Computed values

According to PBEsol, a neutral oxygen vacancy (site 8 of 8) in Ba4 Fe1 Ni1 O8 [Pc, no. 7] (28-atom supercell) has a density of states within about 0.4 eV of the Fermi energy of 0.291 states/eV per atom, a near-EF spin polarization of 0.05 %, a net spin magnetization integrated over the cell of 13.45 μ_B and a largest atomic spin magnetic moment of 2.947 μ_B.
At the PBEsol level, Ga1 In1 Te2 [I222, no. 23] (remark: doubtful: it includes the strain energy of another functional's geometry) shows a ΔH_mix relative to InTe (I4/mcm) and GaTe (I4/mcm) of 8.009 meV atom⁻¹.
At the PBEsol+D3(BJ)-ATM level, a neutral Ga vacancy in delafossite CuGaO2 [R-3m] (28-atom cell) shows a net spin magnetization integrated over the cell of 2.973 μ_B and a largest atomic spin magnetic moment of 0.249 μ_B.
At the PBEsol level, fergusonite yttrium niobate [C2/c, no. 15] shows a volumetric mass density of 5.632 g cm⁻³, a ⟨dNN⟩ of 1.951 Å, a lattice parameter a of 6.998 Å, a unit cell dimension b of 10.91 Å, a c-axis lattice parameter of 5.057 Å and a ∠(a, c) of the conventional cell of 131.3 deg. In the lab, YNbO4 (C2/c) shows a density of 5.57 g/cm³ (β-fergusonite, calculated from cell) and a = 7.645, b = 10.999, c = 5.317 Å (structure refinement by Weitzel & Schröcke, on the paper's own axes).
At the PBEsol level, Hg3 Li8 Na4 Pb1 [Pm-3m, no. 221] shows a density of states within about 0.4 eV of the Fermi energy of 0.465 states/eV per atom.
According to MACE-MPA-0 (machine-learned potential), Ag1 Mo1 [P2_1/m, no. 11] has a B0 of 136 GPa.
According to PET-MAD-S 1.6+D3(BJ) (machine-learned potential), Cs1 F2 Na1 [R-3m, no. 166] has a volume per atom of 18.6 Å³ per atom.
At the mBJ level, Sn3GeO8 [Pmmm] shows a calculated largest spacing between adjacent energy levels near the Fermi level of 2.492 eV and a calculated ε(lowest unoccupied) − ε(highest occupied) of 2.492 eV.
According to r2SCAN+rVV10, a sheet of In3AlGa2Se4Te2 (remark: doubtful) has an electron affinity (EA) of 3.74 eV.
At the LDA level, a sheet of BN [P-6m2] (1 layer) shows an electron affinity (EA) of 1.47 eV. As measured, BN (cubic, F-43m) has an electron affinity of -0.3 eV.
At the SevenNet-0 (machine-learned potential) level, a carbon-on-nitrogen substitution in germanium nitride (Ge3N4) [I-43d, no. 220] (1-in-16 replacement) shows a ΔE_sub of 2.42 eV.
At the PBEsol level, an indium-on-hafnium substitution in Ge1 Hf1 O4 [F-43m, no. 216] (1-in-4 replacement) shows a net spin magnetization integrated over the cell of 1 μ_B and a largest atomic spin magnetic moment of 0.155 μ_B.
At the PET-OMat-S (machine-learned potential) level, a neutral antimony vacancy in Al3 P2 Sb1 [Cc, no. 9] (36 atoms per supercell, pure elements as reference) shows an E_f of 2.96 eV.
According to PBE0@PBE, a (010) slab of yttrium tantalate (YTaO4) [P2/c, no. 13] (16.1 Å thick film) has an ionization potential of 9.22 eV.
At the PBE0@PBE level, a sheet of AgNO2 [Imm2] (2 layers) shows a calculated minimum vertical band gap of 3.909 eV.
At the HSE06 level, ilmenite (TiFeO3) shows a largest atomic spin magnetic moment of 3.439 μ_B. Experiment gives it an ordered moment of 4 μB (ilmenite, for Fe).
At the PBE level, a (11-20) slab of Si1 Sn1 [R-3m, no. 166] (d_slab = 4.2 Å, hydrogen termination) shows a calculated minimum vertical band gap of 1.796 eV.
According to PBEsol, a (100) slab of rubidium trisulfide (Rb2S3) [Cmc2_1, no. 36] (7.4 Å thick film) has a ⟨dNN⟩ of 2.539 Å, a film thickness measured between the outermost atomic centers of 6.751 Å and a shortest interatomic distance of 2.065 Å.
According to PBE, O substituting for N (next to 3 Hf and 3 Zr) in Hf2Zr2CN3 [R-3m] (16.7% O) has a density of states within about 0.4 eV of the Fermi energy of 0.301 states/eV per atom.
According to PBE+D3(BJ), a mercury-on-lithium substitution in Ba3 H12 Li2 Na2 Sr1 [P-4m2, no. 115] (1-in-4 replacement) has a calculated largest spacing between adjacent energy levels near the Fermi level of 1.644 eV and a calculated ε(lowest unoccupied) − ε(highest occupied) of 0.000 eV.
According to LDA (VWN), a sheet of CoTe2 [P-3m1] (3 layers) has a density of states within about 0.2 eV of the Fermi energy of 0.578 states/eV per atom.
According to r²SCAN, a (110) slab of Al4 Au1 Cu1 [Cmme, no. 67] (11.0 Å thick film) (remark: doubtful) has a N(EF) of 0.264 states/eV per atom.
According to LAK, Ti3ZrCrN5 [Cm] (remark: doubtful: the k-mesh, or the interpolation on it, may be too coarse) has a density of states within about 0.4 eV of the Fermi energy of 0.397 states/eV per atom.
At the PBEsol level, the (110) surface of TiMoCoAu [P4mm] (4.5 Å film) shows a workfunction of 4.56 eV.
According to PW91, Au3 In1 [Pmmn, no. 59] has a calculated band gap of 0.00 eV.
According to r²SCAN, a (100) slab of tantalum arsenide (TaAs) [I4_1md, no. 109] (3.5 Å thick film) has a surface energy of 1.70 J/m2.
According to WC, a neutral selenium vacancy in a sheet of gallium selenide (GaSe) (36-atom supercell) has an ionization potential of 5.43 eV.
At the PBE level, an oxygen-on-phosphorus substitution (next to 1 Mg and 3 Sn) in Mg1 P2 Sn1 [P3m1, no. 156] (1-in-18 replacement) (remark: doubtful) shows a net spin magnetization integrated over the cell of 0.499 μ_B and a largest atomic spin magnetic moment of 0.038 μ_B.
According to CHGNet 0.3.0 (machine-learned potential), a (010) slab of O5 Ta1 V1 [P2_1/m, no. 11] (5.6 Å thick film) has a surface energy of 0.37 J/m2.
At the PET-OMat-S (machine-learned potential) level, Ge1 Ni1 Pd1 Si1 [P2_1/m, no. 11] shows a minimum optical phonon frequency ω_min at the Γ point (imaginary modes negative) of 101.3 cm^-1.
According to PET-OMat-S (machine-learned potential), a neutral aluminum antisite on the gallium site (4-fold site) in Al1 As1 Ga2 N2 [P3m1, no. 156] (24 atoms per supercell, pure elements as reference) has an E_f of -0.80 eV.
At the r²SCAN level, Ge3 N8 Si1 Sn2 [Pm, no. 6] shows a volumetric mass density of 5.375 g cm⁻³, a ⟨dNN⟩ of 1.848 Å, a lattice parameter a of 8.055 Å, a unit cell dimension b of 3.159 Å, a c-axis lattice parameter of 8.147 Å and a ∠(a, c) of the conventional cell of 117.5 deg.